optB88-vdW gives LiPb2O6I (space group Fm-3m, #225) an effective mass of electrons of 0.79 m_0.
GFN1-xTB (tight binding) predicts that AlB5N6 (space group P-62m) (+3% uniaxial strain along [1-100], other dimensions held) (remark: doubtful) has an effective mass of electrons of 1.28 m_0.
r²SCAN predicts that HfZrTi2O8 (space group Cm, #8) (remark: doubtful) has an effective mass of electrons of 2.35 m_0.
r2SCAN+D3(BJ) predicts that InGaS2 (space group R3m) has an effective mass of electrons of 0.19 m_0.
PBEsol predicts that PbSnZr2O6 (space group P4/mmm) (remark: doubtful) has an effective mass of electrons of 0.26 m_0.
PBE+D3(BJ) predicts that Ca2MgZn3O6 (space group R3) has an effective mass of electrons of 0.26 m_0.
r2SCAN+D3(BJ) predicts that Bi2Sb2S3Se3 (space group R3m, #160) (+0.5% uniaxial strain along [1-100]) has an effective mass of electrons of 0.21 m_0.
PBE predicts that TlSbO2 (space group P4mm, #99) has an effective mass of electrons of 0.31 m_0.
GLLB-SC gives GaBP2 (space group P3m1, #156) (-1.6% biaxial strain in the (0001) plane) an effective mass of electrons of 0.31 m_0.
GLLB-SC predicts that Sn2Ge2SeTe3 (space group Cm, #8) (-0.75% uniaxial strain along [001]) (remark: doubtful) has an effective mass of electrons of 0.22 m_0.
PBE+D3 gives Mg5ZnO6 (space group C2/m, #12) (+2.4% biaxial strain in the (001) plane, other dimensions held) an effective mass of electrons of 0.31 m_0.
vdW-DF-cx gives ScN (space group P63/mmc) (+2.25% shear strain between [0001] and [1-100]) an effective mass of electrons of 0.35 m_0.
TASK gives GeSc2Se2Te2 (space group I-4m2) an effective mass of electrons of 0.52 m_0.
PBE gives rubidium trisulfide (space group Cmc2_1, #36) (+1% biaxial strain in the (100) plane, other dimensions held) an effective mass of electrons of 0.67 m_0.
PBE gives 2H-zinc sulfide an effective mass of electrons of 0.18 m_0. Experimentally, it has an electron mass of 0.28 m_e (experimental value quoted from Madelung's 1992 compilation).
r²SCAN predicts that a nanosheet of Bi2SeTe2 (+2% uniaxial strain in its plane, at right angles to a shortest lattice vector) has an effective mass of electrons of 0.12 m_0.